Calculated properties

Within PET-MAD-S 1.6 (machine-learned potential), HgCu2GeTe2SSe (Cm, No. 8) (remark: without LO-TO splitting) is found to have a highest phonon wavenumber at q = 0 (without LO–TO splitting) of 301 cm-1. AlN (R3m, No. 160) (at 7.5 GPa) was studied in PBEsol (remark: without LO-TO splitting), where its highest phonon wavenumber at q = 0 (without LO–TO splitting) equals 876 cm-1. In the lab, AlN (F-43m) shows a highest zone-centre phonon of 646 cm⁻¹ (film, infrared spectroscopic ellipsometry). Within HSE06, RhBa2 (Fm-3m, No. 225) (on the lattice of Sr2Rh) (remark: without LO-TO splitting) is found to have a highest phonon wavenumber at q = 0 (without LO–TO splitting) of 89 cm-1. Al2AgTi (P4/mmm, No. 123) was studied in r2SCAN (remark: without LO-TO splitting), where its highest phonon wavenumber at q = 0 (without LO–TO splitting) equals 298 cm-1.